Simulation summary

At the r2SCAN+D3(BJ) level, SiP in P63mc shows a crystal density of 2.775 g/cc, a ⟨dNN⟩ of 2.321 Å, a lattice constant a of 4.038 Å, a c-axis length of 5.004 Å and a minimum pair distance r_min around Si sites of 2.321 Å. Experimentally, SiP (Cmc21) has a density of 2.4 g/cm³ (powder).
At the r2SCAN+D3(BJ) level, monoclinic AgNbS3 in P21/m shows a crystal density of 5.024 g/cc, a ⟨dNN⟩ of 2.455 Å, a lattice constant a of 7.610 Å, a lattice parameter b of 3.296 Å, a c-axis length of 8.030 Å and a lattice parameter β (conventional cell) of 102.9 degrees.
According to r²SCAN, cubic Hf3Cu in Pm-3m has a crystal density of 12.98 g/cc, a ⟨dNN⟩ of 3.003 Å, a lattice constant a of 4.247 Å and an average nearest-neighbor distance at the 12-coordinate Hf site of 3.003 Å.
At the HSE level, orthorhombic InGa2BP4 in Imm2 shows a crystal density of 4.204 g/cc, a ⟨dNN⟩ of 2.202 Å, a lattice constant a of 7.514 Å, a lattice parameter b of 7.531 Å and a c-axis length of 10.86 Å.
At the r²SCAN level, bixbyite gallium oxide shows a crystal density of 6.219 g/cc, a ⟨dNN⟩ of 1.943 Å, a lattice constant a of 9.286 Å and an average nearest-neighbor distance at the 6-coordinate Ga site of 2.002 Å. In the lab, Ga2O3 (Ia-3) shows a = 9.255 Å (film, X-ray diffraction). In the lab, Ga2O3 (hexagonal) shows a density of 6440 kg/m³.
At the r²SCAN level, monoclinic InScGe2O7 in C2 shows a crystal density of 4.921 g/cc, a ⟨dNN⟩ of 1.814 Å, a lattice constant a of 6.662 Å, a lattice parameter b of 8.773 Å, a c-axis length of 4.936 Å and a lattice parameter β (conventional cell) of 102.7 degrees.
According to HSE, NaBaTiBiO6 in F-43m (+0.5% biaxial strain in the (001) plane) has a crystal density of 6.456 g/cc, a ⟨dNN⟩ of 2.150 Å, a shortest center-to-vertex distance in the Ba coordination polyhedron of 2.854 Å, a longest Ba bond length in the first coordination shell of 2.866 Å and a perpendicular strain ε⊥ along the (001) normal of -0.281 %.
According to r2SCAN+D3(BJ), rhombohedral copper(I) cyanide (CuCN) in R3m has a crystal density of 3.342 g/cc, a ⟨dNN⟩ of 1.383 Å, a lattice constant a of 5.668 Å, a c-axis length of 4.799 Å and an average nearest-neighbor distance at the 2-coordinate Cu site of 1.815 Å. Experiment gives it a = 5.912, c = 4.849 Å (powder, 10 K, neutron diffraction). Experiment gives CuCN (monoclinic) a density of 2.92 g/cm³.
At the r²SCAN level, tetragonal titanium monotelluride (TiTe) in I41md shows a crystal density of 6.856 g/cc, a ⟨dNN⟩ of 2.794 Å, a lattice constant a of 3.655 Å, a c-axis length of 12.73 Å and an average nearest-neighbor distance at the 6-coordinate Ti site of 2.796 Å.
According to HSE, monoclinic Pb3TeSeI2 in Cm has a crystal density of 6.498 g/cc, a ⟨dNN⟩ of 3.064 Å, a lattice constant a of 14.94 Å, a lattice parameter b of 4.515 Å, a c-axis length of 8.322 Å and a lattice parameter β (conventional cell) of 99.96 degrees.
At the GGA-PBEsol level, PbRuO3 in Pnma (at 4 GPa) shows a crystal density of 10.00 g/cc, a ⟨dNN⟩ of 2.074 Å and a ΔV/V of -2.057 %.
At the r²SCAN level, rhombohedral MnPb3S2Te2 in R-3m shows a crystal density of 7.396 g/cc, a ⟨dNN⟩ of 2.993 Å, a lattice constant a of 4.266 Å, a c-axis length of 42.56 Å and an average nearest-neighbor distance at the 6-coordinate Pb site of 3.137 Å.
According to HSE, cubic zirconia in Fm-3m has a crystal density of 6.271 g/cc, a ⟨dNN⟩ of 2.196 Å, a lattice constant a of 5.072 Å and a minimum pair distance r_min around Zr sites of 2.196 Å. In experiments on ZrO2 (Fm-3m), the density is 5.89 g/cm³ (cubic, single crystal, synthetic gem cubic zirconia) and a = 5.11 Å (cubic).
According to GGA-PBEsol, orthorhombic AgCo5Al6 in Cmmm has a crystal density of 6.490 g/cc, a ⟨dNN⟩ of 2.443 Å, a lattice constant a of 4.060 Å, a lattice parameter b of 12.20 Å, a c-axis length of 5.833 Å and an average nearest-neighbor distance at the 8-coordinate Ag site of 2.583 Å.
At the GGA-PBEsol level, Ba2LaTaO6 in Pmm2 shows a crystal density of 6.476 g/cc, a ⟨dNN⟩ of 2.132 Å, a lattice constant a of 4.048 Å, a lattice parameter b of 7.940 Å, a c-axis length of 5.508 Å and an average nearest-neighbor distance at the 5-coordinate La site of 2.313 Å.
According to r2SCAN+D3(BJ), orthorhombic SiH3BrClF in Pnma has a crystal density of 2.147 g/cc, a ⟨dNN⟩ of 1.689 Å, a lattice constant a of 9.657 Å, a lattice parameter b of 6.857 Å, a c-axis length of 7.730 Å and an average nearest-neighbor distance at the 3-coordinate Si site of 1.474 Å.
According to r²SCAN, monoclinic TaNb3N4 in Cm has a crystal density of 9.859 g/cc, a ⟨dNN⟩ of 2.217 Å, a lattice constant a of 10.70 Å, a lattice parameter b of 2.905 Å, a c-axis length of 5.808 Å and a lattice parameter β (conventional cell) of 105.8 degrees.
According to GGA-PBEsol, monoclinic Mn2PdNi3 in P2/m has a crystal density of 9.018 g/cc, a ⟨dNN⟩ of 2.463 Å, a lattice constant a of 4.243 Å, a lattice parameter b of 2.753 Å, a c-axis length of 6.262 Å and a lattice parameter β (conventional cell) of 98.87 degrees.
According to r²SCAN, tetragonal titanium nitride (TiN) in I4/mmm has a crystal density of 5.394 g/cc, a ⟨dNN⟩ of 2.119 Å, a lattice constant a of 2.998 Å, a c-axis length of 4.237 Å and an average nearest-neighbor distance at the 6-coordinate Ti site of 2.120 Å. In experiments on TiN (B1, Fm-3m), the density is 5.432 g/cm³ (calculated from lattice constant).
According to r²SCAN, monoclinic Ag2As2S7 in C2/m has a crystal density of 3.676 g/cc, a ⟨dNN⟩ of 2.228 Å, a lattice constant a of 9.361 Å, a lattice parameter b of 10.35 Å, a c-axis length of 5.936 Å and a lattice parameter β (conventional cell) of 112.0 degrees.
At the GGA-PBEsol level, rhombohedral Y2Al3BN6 in R3 shows a crystal density of 3.884 g/cc, a ⟨dNN⟩ of 1.815 Å, a lattice constant a of 5.536 Å, a c-axis length of 17.09 Å and an average nearest-neighbor distance at the 4-coordinate Y site of 2.242 Å.
At the r2SCAN+D3(BJ) level, tetragonal Bi4Zr3O12 in I4/mmm shows a crystal density of 8.059 g/cc, a ⟨dNN⟩ of 2.133 Å, a lattice constant a of 3.988 Å, a c-axis length of 33.73 Å and an average first-shell bond length around the Zr site of 2.036 Å.
At the r2SCAN+rVV10 level, trigonal HfW2Se4Te2 in P3m1 shows a crystal density of 8.796 g/cc, a ⟨dNN⟩ of 2.664 Å, a lattice constant a of 3.363 Å, a c-axis length of 21.54 Å and an average nearest-neighbor distance at the 6-coordinate Hf site of 2.906 Å.
At the r²SCAN level, orthorhombic Sc3Ti3Rh4In6 in Amm2 shows a crystal density of 7.673 g/cc, a ⟨dNN⟩ of 2.771 Å, a lattice constant a of 6.320 Å, a lattice parameter b of 12.78 Å, a c-axis length of 7.391 Å and an average nearest-neighbor distance at the 12-coordinate Ti site of 2.970 Å.
According to GGA-PBEsol, orthorhombic Ag2Li2TiS4 in Aem2 has a crystal density of 3.654 g/cc, a ⟨dNN⟩ of 2.361 Å, a lattice constant a of 8.183 Å, a lattice parameter b of 8.417 Å and a c-axis length of 10.71 Å.
At the r2SCAN+D3(BJ) level, Ti2SSe3 in P-1 shows a crystal density of 4.622 g/cc, a ⟨dNN⟩ of 2.470 Å, a lattice constant a of 6.522 Å, a lattice parameter b of 6.994 Å, a c-axis length of 6.995 Å and an average nearest-neighbor distance at the 6-coordinate Ti site of 2.515 Å.
At the GGA-PBEsol level, Mn2RuPd6 in Fmmm (remark: doubtful) shows a crystal density of 11.10 g/cc, a ⟨dNN⟩ of 2.623 Å, a lattice constant a of 3.856 Å, a lattice parameter b of 11.32 Å, a c-axis length of 11.64 Å and an average nearest-neighbor distance at the 12-coordinate Ru site of 2.664 Å.
According to r²SCAN, Ba2MgMnO6 in Fm-3m has a crystal density of 5.929 g/cc, a ⟨dNN⟩ of 2.089 Å, a lattice constant a of 7.958 Å and an average nearest-neighbor distance at the 6-coordinate Mg site of 2.099 Å.
At the r²SCAN level, triclinic SrAg2SiO3Se in P1 shows a crystal density of 5.541 g/cc, a ⟨dNN⟩ of 1.996 Å, a lattice constant a of 4.942 Å, a lattice parameter b of 4.959 Å, a c-axis length of 6.354 Å and an average first-shell bond length around the O site of 1.602 Å.
According to r²SCAN, rock-salt TaC in Fm-3m (-1.6% biaxial strain in the (001) plane) has a crystal density of 14.78 g/cc, a ⟨dNN⟩ of 2.198 Å, a shortest center-to-vertex distance in the C coordination polyhedron of 2.198 Å, a longest C bond length in the first coordination shell of 2.244 Å and a perpendicular strain ε⊥ along the (001) normal of 0.461 %. In the lab, unstrained TaC (cubic, Fm-3m) shows a density of 14.65 g/cm³ (single crystal, 298 K).
According to r²SCAN, rhombohedral FeNbO3 in R-3c has a crystal density of 5.731 g/cc, a ⟨dNN⟩ of 1.969 Å, a lattice constant a of 5.235 Å, a c-axis length of 14.41 Å and an average nearest-neighbor distance at the 3-coordinate Fe site of 1.950 Å.
At the r²SCAN level, orthorhombic BaCaCdP2 in Cmc21 shows a crystal density of 4.378 g/cc, a ⟨dNN⟩ of 2.815 Å, a lattice constant a of 4.345 Å, a lattice parameter b of 17.45 Å, a c-axis length of 7.040 Å and an average nearest-neighbor distance at the 4-coordinate Cd site of 2.676 Å.